Calculated properties

## Pd₇Te₃ in C2/m, #12
r2SCAN meta-GGA results
E_f: -0.21 eV/atom

## spinel CdAl₂S₄
G0W0 with spin-orbit coupling results
calculated energy band gap: 4.09 eV
lab value: CdAl2S4 (I-4): band gap = 3.82 eV (single crystal, 295 K, transmittance and reflectance)